Calculated properties

Compound; Space group; Case; Method; Remark; Result; experiment
ScNi₂Si₂; I4/mmm, tetragonal; same cell size and shape as LaNi₂Si₂; GGA-PBEsol; -; computed electronic band gap 0.00 eV; -
Ga₃Ge₂; P4/mbm, tetragonal; -; GGA-PBE; -; electronic DOS in a window of about ±0.2 eV centered on the Fermi energy 0.480 states/eV per atom; -
monoclinic caustic soda; -; (001) biaxial strain, ε = -1%; GGA-PBEsol; -; computed electronic band gap 3.01 eV; -
Li7Mg; P-6m2; -; GGA-PBE; -; volume per atom 20.1 Å³ per atom; -
V3Al; Pm-3n; -; SCAN; -; "electronic DOS in a window of about ±0.2 eV centered on the Fermi energy 1.073 states/eV per atom; spin polarization P close to the Fermi level -32.21 %; largest local spin magnetic moment μ_spin 0.540 μB"; -
Ti₃Pt; Pm-3n, cubic; +1.5% [111] uniaxial strain; GGA-PBE; -; volume per atom 16.1 Å³ per atom; unstrained Ti3Pt (Pm-3n): volume 15.91 Å³/atom (diffraction)
Sc2InAlO6; R3; -1% biaxial strain in the (0001) plane; mBJ; doubtful; hole effective mass (harmonic mean over directions) 2.263 m₀; -
GeSi₂N₄; Pm, monoclinic; (100) biaxial strain, ε = +0.75%; HSE06@PBE; -; computed E_g^dir 4.971 eV; -
orthorhombic tridymite (silicon(IV) oxide); C222₁, orthorhombic; -1% [010] uniaxial strain; GGA-PBE; -; "energy relative to the unstrained structure 0.346 meV/atom; applied uniaxial stress (σ > 0 for tension) -0.697 GPa"; -
perovskite SrVO₃; -; (110) biaxial strain, ε = -0.5%; GGA-PBE; -; "electronic DOS in a window of about ±0.2 eV centered on the Fermi energy 0.341 states/eV per atom; energy relative to the unstrained structure 0.754 meV/atom; avg. in-plane stress (+ = tension) -1.838 GPa"; -
WMo₃S₄Se₄; P3m1, trigonal; (0001) biaxial strain, ε = -2.4%; PET-OMat-S+D3(BJ) (machine-learned potential); -; "energy relative to the unstrained structure 16.79 meV/atom; avg. in-plane stress (+ = tension) -6.201 GPa"; -
CuIn; P4/mmm, tetragonal; initially P4/mmm; GGA-PBE; -; ΔH_f 0.15 eV per atom; -
AgCuAu₂Sn₂; Immm, orthorhombic; +1.5% [001] uniaxial strain; GGA-PBE; -; volume per atom 19.9 Å³ per atom; -
Mg3Ag4In; R-3m; -0.5% biaxial strain in the (0001) plane; vdW-DF2; -; computed electronic band gap 0.00 eV; -
Cu₂OS; R-3m, rhombohedral; -; GGA-PBE; -; volume per atom 11.9 Å³ per atom; -
SiGe; Pmna; +1.5% shear strain between [100] and [010]; GFN1-xTB (tight binding); without LO-TO splitting; highest phonon wavenumber at q = 0 (without LO–TO splitting) 438 cm-1; Si0.5Ge0.5 (diamond-type random alloy, Fd-3m): highest zone-centre phonon 490 cm⁻¹ (film, 300 K, Raman scattering)
BaCaO2; P4/mmm; on the lattice of BaSrO2; MACE-MPA-0 (machine-learned potential); -; min. optical phonon freq. at Γ (imag. as negative) -203.2 cm-1; -
Al2TaNbO8; C2; -; LAK; -; computed E_g^dir 3.523 eV; -
Ga₄Se₃S; P3m1, trigonal; -; PBE+D3(BJ); -; computed electronic band gap 0.91 eV; -
Cd₂HgS₃; P3m1, trigonal; (0001) biaxial strain, ε = +2%; DFT-LDA; -; min. optical phonon freq. at Γ (imag. as negative) 26.73 cm-1; -
elemental iron; Im-3m, cubic; -; WC; -; volume per atom 11.0 Å³ per atom; volume 11.64 Å³/atom (10 K, diffraction)
caesium silver bismuth bromide; P4/mmm, tetragonal; +3% [100] uniaxial strain; HSE03; -; computed electronic band gap 0.00 eV; unstrained Cs2AgBiBr6 (double perovskite, Fm-3m): band gap 1.9 eV
GeSi4C5; R3m; -; DFT-LDA; -; "lattice parameter along the a axis 3.097 angstrom; c-axis lattice parameter 37.94 angstrom; ρ 3.874 g/cc; average distance from each atom to its closest neighbor 1.883 angstrom"; -
HfZrC₂; R-3m, rhombohedral; (0001) biaxial strain, ε = +2%; GGA-PBEsol; -; min. optical phonon freq. at Γ (imag. as negative) 159.8 cm-1; -